Compound; Space group; Case; Theory; Remark; Result; lab value
CsNi3Ge3Si; R-3m; (0001) surface, no spin; r2SCAN+rVV10; -; work function 1.9 eV; -
CsRbAu; R3m; -; r2SCAN+rVV10; the magnetic order is undecided; "highest magnetic moment on any atom 0.02 μ_B; saturation magnetisation μ_0M_s 0.03 T; Fermi-level spin polarization magnitude 13 %"; -
Rb4Ba4TiNb2WO15(O2); P1; -; r²SCAN; -; "shear modulus μ 24 GPa; tensile modulus 61 GPa"; -
Lu2MgHfN4; I4/mmm; -; r²SCAN; -; bulk elastic modulus 194 GPa; -
Ba2CdN2; I4/mmm; (211) surface; r²SCAN; -; surface energy γ 0.5 J m-2; -
ScZrBi; I4/mmm; -; r2SCAN+rVV10; -; bulk elastic modulus 82 GPa; -
Pb2Hf3O8; C2/m; -; r²SCAN; -; bulk elastic modulus 70 GPa; -
HfTiN; Pmn2_1; (011) facet; r²SCAN; -; surface energy γ 2.4 J m-2; -
Zn2PI; Pna2_1; -; r2SCAN+rVV10; -; formation energy -0.4 eV atom⁻¹; -
Sc4AsSe3; P-3m1; -; r²SCAN; -; formation energy -1.8 eV atom⁻¹; -
ordered LuScGa0.25Al1.75O6; P-1; -; HSE; -; theoretical band gap E_g 6.8 eV; -
La5Ni3Ga2Si3IF; R3m; -; r2SCAN+rVV10; -; "volumetric mass density 6.10 g/cc; decomposition energy ΔE_d (compound minus competing phases) 57 meV/atom; cohesion energy 5.08 eV atom⁻¹; density of states at the Fermi level 0.60 per eV per atom"; -
ordered Zr0.75Ti0.25C; R-3m; -; r²SCAN; -; bulk elastic modulus 235 GPa; -
Y2AgAuO4; P-6m2; N incorporated on the O sublattice (N_{O}); r2SCAN, against HSE06's band edges; -; "dopant acceptor level above the VBM 1.46 eV; deepest defect transition level, from the nearer of the VBM and CBM 1.46 eV"; -
W3PoTe12O48; P-1; -; r2SCANh; -; theoretical band gap E_g 2.6 eV; -
Zr4Ni3Ge; Pm; (21-1) facet, ISPIN = 1; GGA-PBEsol; -; surface energy γ 1.7 J m-2; -
RbDyS2; R-3m; (10-11) facet; r2SCAN+rVV10; -; surface energy γ 0.7 J m-2; -
Cr4Si2O9F2; P321; scheme: MBD-FI, parts: layers; HSE06 without dispersion (on r2SCAN+U+rVV10's structures); -; exfoliation energy per unit area from dispersion-uncorrected HSE06 -3.2 meV/Å²; -
Ca4Lu2O7; R-3m; -; HSE; -; theoretical band gap E_g 5.3 eV; -
Cu5GaRuV6O23; P2_1; -; r2SCAN+U+rVV10; -; formation energy -1.7 eV atom⁻¹; -
GeSi15C16; Pm; -; r2SCAN+rVV10; -; net magnetic moment μ 0.0 μB/atom; -
Mg6Al2O9; P-31m; -; r²SCAN; -; "shear modulus μ 132 GPa; tensile modulus 314 GPa"; -
CsNb3O6; R-3; (0001) facet; r2SCAN+rVV10; -; surface energy γ 0.4 J m-2; -
Ta4BTe8; Pbam; (110) facet; r²SCAN; on (110), next to Te; energy of dissociatively adsorbed CH4 with adjacent fragments, using the r²SCAN functional 0.47 eV; -
Mg14Cd6Zn14SnSe35; Cm; (11-1) surface; r²SCAN; may be polar; surface energy γ 0.6 J m-2; -
Lu3SiC; Cmcm; -; r²SCAN; -; "volumetric mass density 9.43 g/cc; decomposition energy ΔE_d (compound minus competing phases) 12 meV/atom; cohesion energy 5.67 eV atom⁻¹; density of states at the Fermi level 0.37 per eV per atom"; -
La5Tl2; C2/c; -; r²SCAN; -; cell volume per atom 34 Å^3/atom; -
Bi3SbS6; Pm; -; r2SCAN+rVV10; -; net magnetic moment μ 0.0 μB/atom; -
ordered Mg0.25Hg0.25Cd0.5Se; I-42m; -; r2SCAN+rVV10; -; cell volume per atom 28 Å^3/atom; -
NaPd2B2; Fddd; -; r²SCAN; -; cell volume per atom 15 Å^3/atom; -
Pt3Sn; I4/mmm; -; r²SCAN; -; cell volume per atom 16 Å^3/atom; Pt3Sn (Pm-3m): volume = 16.00 Å³/atom (diffraction)
La3NbO7; Pnma; -; r²SCAN; -; cell volume per atom 15 Å^3/atom; volume = 14.94 Å³/atom (diffraction)